Simulation summary

crystal; symmetry; system; functional; cell volume per atom [Å³/atom]; expt.
TaWGe2Si2; P4/mmm; -; MACE-MPA-0 (machine-learned potential); 14.8; -
NaCl-type magnesium selenide; -; -0.75% uniaxial strain along [110]; r2SCAN; 20.4; -
tetragonal perovskite strontium tin oxide; -; +1.5% biaxial strain in the (100) plane; PBEsol; 13.5; unstrained SrSnO3 (Pnma): volume = 13.07 Å³/atom (diffraction)
Sc2YP3; P4/mmm; -; PET-MAD-S 1.6 (machine-learned potential); 20.3; -
ScF3 (scandium(III) fluoride); P-3m1; at 12 GPa; AM05; 10.9; ScF3 (Pm-3m) at ambient pressure: volume = 16.15 Å³/atom (300 K, diffraction)
Al2NP; P3m1; -; PBE; 15.2; -
ordered Ga0.25Al0.75N; P3m1; -; PBEsol; 10.7; -
Cu3In2YO6; C2/m; +2.4% uniaxial strain along [001]; PET-OMAD-S (machine-learned potential); 14.2; -